Simulation summary

compound & symmetry & case & theory & remark & result & expt. \\
\hline
zincblende BeSe & F4̄3m, #216 & +2.4% uniaxial strain along [110] & WC & - & calculated Eg^dir 4.013 eV & unstrained BeSe (zincblende, F-43m): smallest direct gap = 5.5 eV (direct gap at zone centre) \\
rhombohedral BaCO₃ & R3m, #160 & +4.5% uniaxial strain along [0001] & MACE-MPA-0 (machine-learned potential) & - & energy relative to the unstrained structure 3.794 meV per atom; uniaxial stress σ (positive in tension) 1.744 GPa & - \\
D022 TiAl₃ & - & at 6 GPa & DFT-r2SCAN & - & density of states within about 0.2 eV of the Fermi energy 0.389 states/eV per atom; ⟨vF⟩ 5.090 10⁵ m/s & - \\
hexagonal InGaO₃ & - & at 9 GPa & HSE06@PBE & - & calculated bandgap energy 3.52 eV & InGaO3 (β-Ga2O3 type, C2/m) at ambient pressure: band gap = 3.3 eV (approximate) \\
AgCuSn2 & P-3m1 & - & DFT-PBEsol & - & cell volume per atom 20.4 Å³ per atom & - \\
rhombohedral Rh₃Sn₂S₂ & R3̄m, #166 & on the lattice of Ni3Sn2S2 & DFT-PBEsol & - & basal-plane resistivity due to electron-phonon scattering at 300 K 115.7 μΩ-cm; 300 K lattice-scattering resistivity along c 60.90 μΩ-cm; dimensionless electron–phonon coupling λel-ph 0.495; electron mean free path (EMFP) at 300 K 2.806 nm & - \\
periclase (MgO) & - & - & vdW-DF-cx & - & cell volume per atom 9.7 Å³ per atom & volume = 9.34 Å³/atom (diffraction) \\
trigonal Rb₂PtC₂ & P3̄m1, #164 & on the lattice of Cs2PtC2 & DFT-PBE & without LO-TO splitting & ω_max(Γ) 1754 cm-1 & unstrained Rb2PtC2 (P-3m1): highest zone-centre phonon = 1833 cm⁻¹ (powder, Raman) \\